Computed values

Crystal & Symmetry & Case & experiment & Method & Remark & Mean atomic volume [Å3/atom] \\
\hline
CuPdFe2 & P3m1 & - & - & PBEsol & - & 12 \\
NbWS4 & P-6m2 & - & - & PBE+D3(BJ) & - & 18 \\
SnCoAg2O4 & C2/m & spins ferromagnetic & - & PBE & - & 14 \\
lead palladium oxide (PbPdO2) & Imma & - & volume = 15.05 Å³/atom (diffraction) & PBE & - & 16 \\
Pb2ZrTiO6 & P4mm & +2% uniaxial strain along [100] & - & PBE & - & 14 \\
In3Ga3P2As4 & Cm & - & - & PET-OMat-S (machine-learned potential) & - & 26 \\
AlGaPSb & P3m1 & - & - & PBEsol & - & 24 \\
Zn3CdS4 & P3m1 & - & - & PBEsol & - & 20 \\
FeB-type YPt & Pnma & +2.4% uniaxial strain along [001] & - & PBEsol & - & 22 \\
Ni2PAs & P-6m2 & +2% biaxial strain in the (0001) plane & - & PBEsol & - & 13 \\
Ba2TiSnO6 & P4mm & -0.5% biaxial strain in the (001) plane & - & rigid-ion Morse (force field) & doubtful & 13 \\
Sn3TiSe8 & P-3m1 & - & - & MACE-MPA-0+D3(BJ) (machine-learned potential) & - & 25 \\
antimony trisulfide (Sb2S3) & P-3m1 & - & Sb2S3 (Pnma): volume = 24.37 Å³/atom (diffraction) & PBE+D3(BJ) & - & 24 \\
Ti2ZrHfO8 & P-4m2 & - & - & SevenNet-0 (machine-learned potential) & - & 11 \\
4H-zinc sulfide & P6_3mc & -1.5% biaxial strain in the (0001) plane & unstrained ZnS (4-layer polytype, P63mc): volume = 19.81 Å³/atom (diffraction) & revPBE+D3(BJ) & - & 19 \\
Ag3Co & Pmmm & - & - & MACE-MPA-0 (machine-learned potential) & - & 16 \\